Simulation summary

When a cobalt atom occupying an iridium lattice site in IrLa2Pd (P4/mmm) (sublattice concentration 1/8) is calculated with vdW-DF3-opt1, the density of states N(E) averaged over approximately E_F ± 0.4 eV is 0.635 states/eV per atom. When a gold atom occupying a platinum lattice site in Ga2IrLaPt (Cmme) (sublattice concentration 1/6) is calculated with HISS, the density of states N(E) averaged over approximately E_F ± 0.4 eV is 0.382 states/eV per atom. We ran TM on Co4Fe2NiRu3 (Pm) and found that its density of states N(E) averaged over approximately E_F ± 0.4 eV is 1.186 states/eV per atom, its spin polarization near E_F is -5.35 % and its largest atomic spin magnetic moment is 2.597 μ_B. When a neutral germanium vacancy defect (next to 2 Ta and 8 Ti) in Ge3TaTi4 (I4/mcm) (32-atom simulation cell) is calculated with r2SCAN, the density of states N(E) averaged over approximately E_F ± 0.4 eV is 0.824 states/eV per atom. We ran PBEsol on a neutral titanium vacancy defect (11-fold site) in CoS2Ti6 (P31m) (27-atom simulation cell) and found that its density of states N(E) averaged over approximately E_F ± 0.4 eV is 0.840 states/eV per atom. When Ag2Pt3Ti (P2/m) is calculated with r²SCAN+SOC, the density of states N(E) averaged over approximately E_F ± 0.4 eV is 0.428 states/eV per atom. We ran PBEsol on a strontium atom occupying a tantalum lattice site in NTa2 (P-31m) (sublattice concentration 1/18) and found that its density of states N(E) averaged over approximately E_F ± 0.4 eV is 0.329 states/eV per atom. We ran TASK on a neutral hydrogen vacancy defect in γ-H2V (24-atom simulation cell) and found that its density of states N(E) averaged over approximately E_F ± 0.4 eV is 0.461 states/eV per atom. When neutral tin on the gold site (6-fold site) in Au7GaSb2Sn2 (I4/mmm) (24-atom simulation cell) is calculated with r2SCAN, the density of states N(E) averaged over approximately E_F ± 0.4 eV is 0.415 states/eV per atom. When a neutral niobium vacancy defect (site 1 of 5) in Al3MoNb12 (Pmmm) (32-atom simulation cell) is calculated with PBEsol, the density of states N(E) averaged over approximately E_F ± 0.4 eV is 1.045 states/eV per atom. When neutral zirconium on the silver site in AgAlZr2 (P4/mmm) (32-atom simulation cell) is calculated with HSE06, the density of states N(E) averaged over approximately E_F ± 0.4 eV is 0.623 states/eV per atom. When Ba4PdCuZn2 (P-6m2) is calculated with vdW-DF2, the density of states N(E) averaged over approximately E_F ± 0.4 eV is 0.910 states/eV per atom. We ran PBEsol on a platinum atom occupying a gold lattice site (5-fold site) in Au3Ge4La2Pd (P4mm) (sublattice concentration 1/12) and found that its density of states N(E) averaged over approximately E_F ± 0.4 eV is 0.386 states/eV per atom. We ran r2SCAN on Y8GaAl2 (P-1) and found that its density of states N(E) averaged over approximately E_F ± 0.4 eV is 0.965 states/eV per atom. When MgHf2C (R3m) is calculated with PBEsol, the density of states N(E) averaged over approximately E_F ± 0.4 eV is 0.622 states/eV per atom. We ran PBEsol on neutral interstitial cobalt in CoGa4RuSc3 (P3) (27-atom simulation cell) and found that its density of states N(E) averaged over approximately E_F ± 0.4 eV is 0.548 states/eV per atom. When a neutral mercury vacancy defect in HgP2 (P-3m1) (27-atom simulation cell) is calculated with HSEsol, the density of states N(E) averaged over approximately E_F ± 0.4 eV is 0.017 states/eV per atom. We ran mBEEF on Al4RhSi2Sr (P4/mmm) and found that its density of states N(E) averaged over approximately E_F ± 0.4 eV is 0.216 states/eV per atom. When BaCu2In (R-3m) is calculated with BEEF-vdW, the density of states N(E) averaged over approximately E_F ± 0.4 eV is 0.548 states/eV per atom. We ran r2SCAN on CaMg2Zn9 (C2/m) and found that its density of states N(E) averaged over approximately E_F ± 0.4 eV is 0.263 states/eV per atom. We ran HSE12s on hcp Co (P63/mmc) and found that its density of states N(E) averaged over approximately E_F ± 0.4 eV is 0.506 states/eV per atom, its spin polarization near E_F is -61.05 % and its largest atomic spin magnetic moment is 2.181 μ_B. Experimentally, it has an ordered moment of 1.71 μB (powder, for Co). We ran HSE06 on a nickel atom occupying a rhodium lattice site in As2NbRh (Pnma) (sublattice concentration 1/8) and found that its density of states N(E) averaged over approximately E_F ± 0.4 eV is 0.322 states/eV per atom. We ran PBEsol on Nb substituting for Bi in rhombohedral Bi (R-3m) (1 in 32) and found that its density of states N(E) averaged over approximately E_F ± 0.4 eV is 0.477 states/eV per atom. When a neutral oxygen interstitial in AlSiY (P31m) (27-atom simulation cell) is calculated with LDA, the density of states N(E) averaged over approximately E_F ± 0.4 eV is 0.410 states/eV per atom. We ran OFR2 on a neutral boron interstitial in AlCo3Sc2 (R-3m) (24-atom simulation cell) and found that its density of states N(E) averaged over approximately E_F ± 0.4 eV is 0.927 states/eV per atom. When a neutral gold vacancy defect (site 3 of 3) in AgAu4Ge3La2 (P-4m2) (30-atom simulation cell) is calculated with MVS, the density of states N(E) averaged over approximately E_F ± 0.4 eV is 0.387 states/eV per atom. We ran mBEEF on Au4In (C2/m) and found that its density of states N(E) averaged over approximately E_F ± 0.4 eV is 0.285 states/eV per atom. When a zinc atom occupying an aluminum lattice site in AlHf4Ni (I422) (sublattice concentration 1/4) is calculated with SG4, the density of states N(E) averaged over approximately E_F ± 0.4 eV is 1.141 states/eV per atom. We ran PBEsol on InN (I4/mmm) (with -2.4% equibiaxial strain applied parallel to (001)) (remark: doubtful: the average over energy may be far from the value at the Fermi level itself, and can even change the other way) and found that its density of states N(E) averaged over approximately E_F ± 0.4 eV is 0.100 states/eV per atom. We ran HSEsol on Pt substituting for Rh in RhNi3Al4 (P4/mmm) (1 in 4) and found that its density of states N(E) averaged over approximately E_F ± 0.4 eV is 0.293 states/eV per atom. When a nickel atom occupying a cadmium lattice site in CdSe (Fm-3m) (sublattice concentration 1/16) is calculated with HSE06 (remark: doubtful: the average over energy may be far from the value at the Fermi level itself, and can even change the other way), the density of states N(E) averaged over approximately E_F ± 0.4 eV is 0.078 states/eV per atom. We ran PBEsol on a neutral gallium vacancy defect (3-fold site) in Cu2Ga3Zr2 (P21/m) (28-atom simulation cell) and found that its density of states N(E) averaged over approximately E_F ± 0.4 eV is 0.500 states/eV per atom.